Task: estimate the DFT (PBEsol) result for B$_{3}$N$_{2}$As (No. 119) (at a pressure of 5 GPa).
Answer: lowest optical-branch frequency at the BZ center (negative for an imaginary mode) 254.2 1/cm, lattice thermal conductivity at room temperature, averaged over x, y and z 136.2 W m-1 K-1, κ$_{L}$ (⊥ c, 300 K) 164.4 W m-1 K-1 and κ$_{l}$,avg (300 K, no isotope scattering) 142.2 W m-1 K-1

Task: estimate the hybrid DFT (HSE06) result for Ag$_{3}$SbTe$_{3}$ (No. 161).
Answer: E$_{f}$ -0.14 eV/atom

Task: estimate the DFT (r2SCAN) result for Cu$_{2}$SiS$_{2}$Te (No. 44).
Answer: E$_{f}$ -0.40 eV/atom

Task: estimate the DFT (PBEsol) result for CsYHgBr$_{6}$ (No. 149).
Answer: calculated lowest direct bandgap 2.220 eV

Q: What does DFT (PBEsol) give for CaZrGa (No. 129)?
A: The ρ$_{calc}$ is 4.496 g/cc, the average nearest-neighbour interatomic distance is 2.900 Å, the a-axis length is 4.479 Å, the length of lattice vector c is 7.400 Å and the average of the 4 shortest interatomic distances from the Zr site is 2.799 Å.

Q: What does DFT (PBEsol) give for W$_{2}$GeSi$_{3}$ (No. 5)?
A: The lowest optical-branch frequency at the BZ center (negative for an imaginary mode) is 135.2 1/cm.

Task: estimate the DFT (PBEsol) result for CsBeBrCl$_{2}$ (No. 9) ([100] axis strained uniaxially by +2.4%).
Answer: lowest optical-branch frequency at the BZ center (negative for an imaginary mode) 36.24 1/cm, average electronic part of the relative permittivity 2.660 and direction-averaged n(0) 1.631

Q: What does DFT (r2SCAN) give for WAs$_{2}$ (tungsten diarsenide) (No. 12) ([010] axis strained uniaxially by +1%) (remark: without LO-TO splitting)?
A: The highest optical phonon frequency at Γ is 290 1/cm.

Task: estimate the hybrid DFT (HSE06) result for InAlP2 (P-4m2) (-1.5% biaxial strain in the (100) plane).
Answer: calculated lowest direct bandgap 1.956 eV
As measured, Al0.5In0.5P (alloy, F-43m) has a smallest direct gap of 2.69 eV (film, 5 K).

Task: estimate the DFT (PBEsol) result for ScPd5Si (P4/mmm).
Answer: volume 15.2 A^3/atom

Task: estimate the DFT (r2SCAN) result for ZnNiSb$_{2}$ (No. 164).
Answer: ρ$_{calc}$ 7.756 g/cc, average nearest-neighbour interatomic distance 2.605 Å, a-axis length 4.222 Å, length of lattice vector c 5.099 Å and average of the 8 shortest interatomic distances from the Zn site 2.777 Å

Task: estimate the DFT (PBEsol) result for Fe$_{5}$Co (No. 65) (lattice fixed to that of Fe$_{5}$Ir).
Answer: lowest optical-branch frequency at the BZ center (negative for an imaginary mode) 166.7 1/cm

Q: What does hybrid DFT (HSE06) give for In$_{2}$GeO (No. 122)?
A: The volume is 21.7 A^3/atom.

Q: What does MACE-MPA-0 (machine-learned potential) give for Zn6S3Se2Te (P3m1)?
A: The bulk modulus B is 57 GPa.

Task: estimate the optPBE-vdW result for CoPt$_{2}$Cu (No. 123).
Answer: E$_{f}$ -0.13 eV/atom

Task: estimate the hybrid DFT (HSE06) result for CsKLi2ZrTe4 (P2) (on the lattice of CsKLi2ZrSe4).
Answer: calculated lowest direct bandgap 2.149 eV

Q: What does DFT (r2SCAN) give for CsRbSe2 (Pmc21)?
A: The reciprocal of the direction-averaged inverse hole effective mass is 0.902 m0.

Task: estimate the hybrid DFT (HSE06) result for rocksalt silver(I) chloride ([111] axis strained uniaxially by -1.6%) (remark: doubtful: the pseudopotential, basis or grid may have caused an error).
Answer: calculated lowest direct bandgap 4.076 eV
Experiment gives unstrained AgCl (Fm-3m) a smallest direct gap of 5.15 eV (single crystal, direct transition at zone centre).

Task: estimate the DFT (r2SCAN) result for Ti$_{3}$Ru$_{4}$Al (No. 47).
Answer: a-axis length 3.059 Å, lattice parameter b 4.289 Å, length of lattice vector c 8.610 Å, ρ$_{calc}$ 8.452 g/cc and average nearest-neighbour interatomic distance 2.616 Å

Q: What does DFT (PBEsol) give for CaLiP (No. 194)?
A: The conduction-band effective mass is 0.49 m0.

Task: estimate the DFT-LDA result for SnCo$_{3}$Ge$_{2}$ (No. 191) (remark: without LO-TO splitting).
Answer: highest optical phonon frequency at Γ 328 1/cm

Q: What does PET-OMat-S (machine-learned potential) give for TiPt$_{2}$Ge$_{3}$ (No. 6)?
A: The volume is 17.4 A^3/atom.

Q: What does hybrid DFT (HSE06) give for GaSbNP (P3m1) (on the lattice of GaAlNP)?
A: The calculated energy gap is 0.00 eV.

Task: estimate the WC result for CuAgAl$_{2}$O$_{4}$ (No. 187) (superlattice with 1/1 periodicity) (remark: doubtful).
Answer: reciprocal of the direction-averaged inverse hole effective mass 7.725 m0